Formula  Space group  System  Method  Remark  Result  experiment
rhombohedral ScInN$_{2}$  No. 166  -1% biaxial strain in the (10-10) plane  PBE  -  softest optical mode frequency at q = 0 (negative if unstable) 127.4 cm^-1  -
NiAl2O4  Fd-3m  -1.5% uniaxial strain along [110]  PBEsol  -  density ρ 4.485 g/cm^3; mean distance to the closest neighbouring atom 1.912 angstrom; shortest bond length from O to its first coordination sphere 1.905 angstrom; distance from oxygen to the furthest atom in its first coordination sphere 1.939 angstrom; average strain perpendicular to the loading direction 0.523 %  unstrained NiAl2O4 (spinel, Fd-3m): density 4.45 g/cm³
Co2RuPtCu4  P4mm  -  PBE  -  average DOS within approximately ±0.2 eV of the Fermi level 0.760 states/eV per atom; spin polarization near E$_{F}$ -28.21 %; largest atomic spin magnetic moment 1.734 μ_B  -
2H-ZnS  -  started as wurtzite  PET-OMat-S (machine-learned potential)  -  ΔE (vs. P63mc phase) 1.91 meV atom⁻¹  -
Mo6PtAl  Pm-3  +2.25% uniaxial strain along [111]  PBE  -  average DOS within approximately ±0.2 eV of the Fermi level 0.547 states/eV per atom  -
orthorhombic Ni$_{5}$AuZn$_{6}$  No. 47  +0.5% uniaxial strain along [100]  PET-OMat-S (machine-learned potential)  -  strain energy per atom 0.062 meV atom⁻¹; σ (uniaxial, tension positive) 0.316 GPa  -
monoclinic NbMo$_{3}$S$_{6}$Se$_{2}$  No. 6  -  r²SCAN+rVV10  doubtful: it includes the strain energy of another functional's geometry  formation enthalpy -1.0 eV per atom  -
Sc4S3Se3  -  sheet  WC  -  EA 5.0 eV  -
orthorhombic AuPF$_{4}$  No. 65  -  r²SCAN+D3(BJ)  -  V/N 15 Å3/atom  -
CdS  P63mc  +1% biaxial strain in the (10-10) plane  SevenNet-l3i5 (machine-learned potential)  -  V/N 26 Å3/atom  unstrained CdS (F-43m): volume 24.81 Å³/atom (diffraction)
monoclinic GaAlO$_{3}$  No. 12  -1% biaxial strain in the (001) plane  HSE06@PBE  -  calculated E$_{g}$ (direct) 5.556 eV  GaAlO3 (alloy, R-3c): band gap 6.45 eV (film, XPS energy-loss onset)
h-BN  No. 194  at 0.5 GPa  PBE  -  electron band mass 0.50 m_0  -
AlN  Fm-3m  -  LDA  -  calculated E$_{g}$ (direct) 6.135 eV  AlN (F-43m): smallest direct gap 5.93 eV (film, spectroscopic ellipsometry)
monoclinic HfZrS$_{4}$  No. 10  +4.5% shear strain between [010] and [100]  HSE06@PBE  -  calculated E$_{g}$ 1.6 eV  -
cubic BaCaTi$_{2}$O$_{6}$  No. 225  -1.2% biaxial strain in the (001) plane  PBEsol  doubtful  direction-averaged hole mass m$_{h}$ (harmonic mean) 1.102 m_0  -
wurtzite AlSb  -  -  BLYP  -  elastic constant C$_{33}$ 96.03 GPa; elastic constant C$_{44}$ 23.64 GPa; VRH Poisson's ratio 0.223; Vickers hardness H$_{V}$ from an empirical formula 4.329 GPa; aggregate compressional wave velocity V$_{P}$ 4.545 km s⁻¹; transverse elastic wave velocity in the polycrystal 2.715 km s⁻¹  AlSb (F-43m): Knoop hardness 400 kgf/mm², longitudinal speed of sound 4.85 km/s (298 K), transverse speed of sound 2.84 km/s; AlSb (zincblende, F-43m): Poisson's ratio 0.33
rhombohedral HfMoCSi  No. 160  -  r²SCAN  -  V/N 14 Å3/atom  -
AuPdSnBi  P3m1  on the lattice of AuCuSnBi  PBEsol  doubtful  Fermi-surface average of v$_{F}$ 8.318 10⁵ m/s  -
cubic NaIn$_{5}$S$_{8}$  No. 216  -  PBEsol  -  electron band mass 0.09 m_0  -
trigonal Ga$_{2}$PAs  No. 156  +2.4% biaxial strain in the (0001) plane  GW (G₀W₀@PBE)  -  calculated E$_{g}$ (direct) 0.988 eV  GaP0.5As0.5 (alloy, F-43m): smallest direct gap 2.04 eV (polycrystal, 1e+17 carriers per cm³, 300 K, electroreflectance)
Zr6FeTe2  P-62m  -  rSCAN  -  average DOS within approximately ±0.2 eV of the Fermi level 0.739 states/eV per atom  -
In$_{3}$GaSe$_{3}$S  -  sheet  PBEsol  -  ionization potential (IP) 6.1 eV  -
monoclinic GeSiN$_{2}$O  No. 9  +3% biaxial strain in the (001) plane  PBE  -  distance from oxygen to the furthest atom in its first coordination sphere 1.803 angstrom; ε$_{⊥}$ (normal to the (001) plane) -0.854 %  -
orthorhombic Ca$_{2}$SnO$_{4}$  No. 55  on the lattice of Ca2PbO4  r²SCAN  doubtful  direction-averaged hole mass m$_{h}$ (harmonic mean) 2.069 m_0  -